Calculated properties

Task: estimate the r2SCAN result for magnetite (Fe3O4) (+3% [001] uniaxial strain, lateral dimensions fixed).
Answer: minimum optical phonon frequency ω_min at the Γ point (imaginary modes negative) 130.0 1/cm

Task: estimate the r2SCAN result for NiAuIn2 (#160).
Answer: ρ 10.33 g cm⁻³, average nearest-neighbour interatomic distance 2.646 angstrom, cell parameter a 3.317 angstrom, unit-cell edge length c 24.57 angstrom and mean distance between the indium site and the 12 closest atoms 3.149 angstrom

Q: What does PET-MAD-S 1.6 (machine-learned potential) give for Ba4SbTe2Cl (#139)?
A: The elastic stiffness constant C44 is 12.05 GPa, the isotropic Poisson ratio (VRH) is 0.237, the polycrystalline P-wave velocity is 3.291 km/s, the vt (polycrystal) is 1.931 km/s and the Debye characteristic temperature from elastic data is 182.8 K.

When Co3Si (phase not stated) is measured, the band gap is 0 eV (metallic, no gap).
Task: estimate the HSE06 result for Co3Si (P63/mmc).
Answer: calculated electronic band gap 0.00 eV

Task: estimate the HSE06 result for MoAlB4 (#191) (-0.8% [1-100] uniaxial strain).
Answer: calculated electronic band gap 0.00 eV

Q: What does N12 give for Nb2IrPd (P4/mmm)?
A: The ΔHf is -0.43 eV atom⁻¹.

Q: What does r2SCAN give for rock-salt MgSe (Fm-3m) (-2.25% uniaxial strain along [111], other dimensions held)?
A: The E_strain is 4.432 meV/atom and the σ_uniaxial (tensile > 0) is -3.087 GPa.

Task: estimate the HSE06 result for Nb3Au2 (#139) (+3% [100] uniaxial strain, lateral dimensions fixed).
Answer: density of states within about 0.2 eV of the Fermi energy 0.527 states/eV per atom, E_strain 12.77 meV/atom and σ_uniaxial (tensile > 0) 7.457 GPa

In experiments on unstrained MnGa4 (cubic PtHg4 type, Im-3m), the ordered moment is 0.8 μB (for Mn, 1.5 K, neutron powder diffraction).
Task: estimate the r2SCAN result for MnGa4 (#229) (biaxially strained by +2% in the (001) plane).
Answer: density of states within about 0.4 eV of the Fermi energy 0.256 states/eV per atom, highest Gamma-point phonon wavenumber of the calculated cell 324.6 1/cm, largest on-site spin moment 2.121 μB, E_strain 7.363 meV/atom and average of the two in-plane principal stresses (tension taken as positive) 3.305 GPa

Q: What does rVV10 give for ZrSn2S4Se2 (P3m1) (+3% uniaxial strain along [11-20])?
A: The E_strain is 6.309 meV/atom and the σ_uniaxial (tensile > 0) is 2.683 GPa.

Task: estimate the r2SCAN result for K2ZnSe2 (#72) (lattice fixed to that of K2ZnTe2).
Answer: calculated electronic band gap 2.14 eV

Q: What does PBEsol give for Ti2Cu2Si2AsP (#99)?
A: The incompressibility is 144 GPa.

Q: What does r2SCAN give for CdGa4Bi4Se (#160) (lattice fixed to that of CdGa4Sb4Se)?
A: The minimum optical phonon frequency ω_min at the Γ point (imaginary modes negative) is 19.56 1/cm.

Task: estimate the PBEsol+SOC result for TiVGe (#189).
Answer: density of states within about 0.2 eV of the Fermi energy 1.022 states/eV per atom, largest on-site spin moment 0.676 μB and magnitude of the largest atomic orbital magnetic moment 0.042 μB

Task: estimate the PBEsol result for Ir2B (#58).
Answer: volume per atom 12.2 Å3/atom

Q: What does r²SCAN+D3(BJ) give for VMoNbS6 (#8)?
A: The shortest Nb nearest-neighbour distance is 2.435 angstrom and the longest Nb–neighbour distance in the first coordination sphere is 2.456 angstrom.